First-principles data

With r²SCAN, we obtain for CaTh(BO3)2 (R-3) a shear modulus of elasticity of 43 GPa and an elastic modulus of 113 GPa.
Calculations on Sr₃Pr₄O₉ (P3̄m1, #164) with HSE06 (remark: 4f levels left out) yield a calculated smallest valence-to-conduction band separation at the same k-point of 5.33 eV.
With r²SCAN, we obtain for Sr₁₂Al₁₄O₃₃ (S12A7) (P1, #1) a bulk elastic modulus of 96 GPa.
Calculations on ordered NiGe₀.₅Si₁.₅ (P4̄m2, #115) with r²SCAN yield a ΔE_f of -0.3 eV/atom.
With r²SCAN, we obtain for monoclinic barium bismuthate (C2/m, #12) a bulk elastic modulus of 119 GPa. In the lab, it shows a bulk modulus of 157 GPa (high-pressure X-ray diffraction).
With HSE06, we obtain for CaHfO₃ (calcium hafnate) (R3̄, #148) a calculated smallest valence-to-conduction band separation at the same k-point of 6.74 eV.
Calculations on β-Li3TaO4 (C2/c) with HSE06 yield a calculated band gap E_g of 6.3 eV. When it is measured, the smallest direct gap is 4.85 eV (diffuse reflectance).
Calculations on VAg₆Al₂ (I4/mmm, #139) with r²SCAN yield a net magnetic moment μ of 0.0 μB/atom.
With r²SCAN, we obtain for the (3-1-21) surface of Fe8Ga (R-3) an E_surf of 2.5 J m-2.
Calculations on Ti₂FeHg₂ (I4/mmm, #139) with r²SCAN yield a ΔE_f of -0.1 eV/atom.
Calculations on the (100) surface of CsNO₃ (cesium nitrate) (Pmmn, #59) with r2SCAN+rVV10 yield an E_surf of 0.2 J m-2.
Calculations on Ru3Zn (P21/m) with r²SCAN yield a cell volume per atom of 14 A^3/atom.
Calculations on chalcopyrite MgGeSb₂ with derived from HSE06, and from the study of doping limits (r2SCAN+rVV10, against HSE06's band edges) yield a separation of the n-type and p-type Fermi-level pinning energies of 0.96 eV.
Calculations on RbSbO₂ (C2/c, #15) with r2SCAN+rVV10 yield a calculated density of 4.92 g cm⁻³ and a crystal binding energy relative to isolated atoms of 4.01 eV/atom.
With r2SCAN+rVV10, we obtain for PbLaS (P4/nmm, #129) a cell volume per atom of 28 A^3/atom.
With r²SCAN, we obtain for Fe2Co3Al (P-3m1) a cell volume per atom of 11 A^3/atom.
With PBEsol, we obtain for CaIn₂O₄ (calcium indate) (Fd3̄m, #227) a shear modulus of elasticity of 39 GPa and an elastic modulus of 107 GPa.
Calculations on Ba₃CoO₅ (I4/mcm, #140) with r2SCAN+U yield a net magnetic moment μ of 0.0 μB/atom.
Calculations on Ba₇Hf₄O₁₃ (I4/mmm, #139) with r²SCAN yield a cell volume per atom of 19 A^3/atom.
Calculations on a (001)-oriented LaZn₃As₃ surface (Cm, #8) with r²SCAN yield an E_surf of 0.2 J m-2.
Calculations on Y₂(CN₂)NCl (Cmmm, #65) with derived from HSE06, and from the study of self-trapping (r2SCAN, with the carrier's self-interaction removed) yield a calculated band gap minus the self-trapped hole level depth of 2.03 eV.
Calculations on Y₂Fe₃Si₆ (P3̄m1, #164) with r²SCAN yield a ΔE_f of -0.5 eV/atom.
Calculations on Ca₅Ir₃O₁₂ (P6̄2m, #189) with r²SCAN yield an elongation of the equilibrium crystal habit of 1.39, an equilibrium crystal shape (ECS) flatness of 1, a surface area fraction of the dominant form on the equilibrium crystal shape of 61 %, a mean surface energy of the equilibrium morphology of 1.11 J m-2, an energy of formation for a particle 5 nanometres in size of -2.048 eV/atom and a Wadell sphericity of the Wulff polyhedron of 0.91.
Calculations on Sr₂CuO₂I₂ (P4/mnc, #128) with r2SCAN+U+rVV10 yield a ΔE_f of -2.0 eV/atom.